Simulation summary

CaNi4O8 (R-3m) by r2SCAN+DMFT at 600 K, paramagnetic => equal-time local moment from DMFT 1.84 μ_B, long-time local moment from DMFT 1.78 μ_B
ThMgC (P4/nmm) by DFT-r2SCAN => theoretical density 7.29 g/cm3, decomposition energy (negative if stable) -26 meV atom⁻¹, cohesive energy of the solid 5.39 eV atom⁻¹, density of states at the Fermi energy 0.25 per eV per atom
Cu2ZrSn (P63/mmc), (10-13) face by DFT-r2SCAN => E_vac − E_F 4.14 eV
Ag2SiS3 (Cmc21), gap: HSE06, wavelength: 589, thickness: 500 by r2SCAN with independent particles and HSE06's gap => spread of the absorption onset energy E_onset between polarisations 0.23 eV, linear absorption coefficient at a wavelength of 589 nm 0.00 per μm, maximum theoretical power conversion efficiency (PCE) of a solar absorber layer 500 nm thick 5.0 %, high-frequency dielectric constant ε_∞ in the independent-particle approximation 5.94
Ge2SeS (R3m) by rev-vdW-DF2 => mean atomic volume 21.8 A^3/atom
W5Mn4Ru (P4/mmm), (0 0 1) face by DFT-r2SCAN => E_vac − E_F 3.88 eV
PdSO3 (palladium sulfite) (P21/m) by vdW-DF3-opt2 => theoretical minimum direct band gap 1.14 eV
fluorite-type radium fluoride by r2SCAN+rVV10 => formation energy from the elements -4.11 eV atom⁻¹
FeCo3B4 (Pm) by r2SCAN+DMFT at 600 K with a fixed double counting, paramagnetic => charge gap of the paramagnetic DMFT solution 0.0 eV, equal-time local moment from DMFT 1.772 μ_B, long-time local moment from DMFT 0.57 μ_B
TiMoGe (Pnma), double counting: fixed, bands: pbesol, kelvin: 600 by PBEsol+DMFT at 600 K with a fixed double counting, paramagnetic => charge gap of the paramagnetic DMFT solution 0.0 eV, m*/m_band (DMFT) 1.16, Sommerfeld coefficient γ per formula unit from DMFT 4.4 mJ/(mol K²), long-time local moment from DMFT 0.07 μ_B, equal-time local moment from DMFT 1.736 μ_B
cubic magnesium germanide by DFT-r2SCAN => B_0 56 GPa [measured: bulk modulus 54.6 GPa (Voigt average from measured stiffnesses)]
KIrF6 (potassium hexafluoroiridate(V)) (R-3) by DFT-r2SCAN => B_0 20 GPa
DyCo3B2 (P6/mmm) by DFT-r2SCAN (remark: 4f moments left out) => net spin moment 0.00 μB per atom [measured: saturation moment per atom 1.573 μB (magnetization at 4.2 K up to 7 T)]
Ba3Ti2O7 (I4/mmm) by DFT-r2SCAN => net spin moment 0.00 μB per atom
Pb4SeS3 (R-3m) by DFT-r2SCAN => net spin moment 0.00 μB per atom
double perovskite barium indium niobate by DFT-r2SCAN => mean atomic volume 14.3 A^3/atom
Na2HfSi2O7 (P-1) by DFT-r2SCAN => B_0 61 GPa
WRh8 (I4/mmm) by DFT-r2SCAN => formation energy from the elements -0.15 eV atom⁻¹
Gd2Ni2Al (Immm) by DFT-r2SCAN (remark: the magnetic order is undecided) => net spin moment 0.00 μB per atom
Li2CN2 (I4/mmm) by HSE06 under pressure (with r2SCAN's cells and pressures) => HSE06 volume deformation potential of the minimum direct band gap -1.46 eV
YCoGe2 (Cmcm) by DFT-r2SCAN => B_0 115 GPa
TaNb5 (Cmmm) by DFT-r2SCAN => B_0 180 GPa
BeWO4 (beryllium tungstate) (P2/c) by derived from G0W0 from HSE06 => E_g(G0W0) − E_g(HSE06) 0.94 eV
Y2CrSbO7 (Imma) by DFT-HSE06 (remark: the magnetic order is undecided) => max. atomic moment 2.49 μ_B, spontaneous magnetization 0.27 T, FM stabilisation energy against the most favourable competing order 0.0 meV per magnetic atom [measured: Y2CrSbO7 (pyrochlore, Cr/Sb disordered, Fd-3m): saturation moment per atom 0.2355 μB (powder, in a saturating field, SQUID magnetometry)]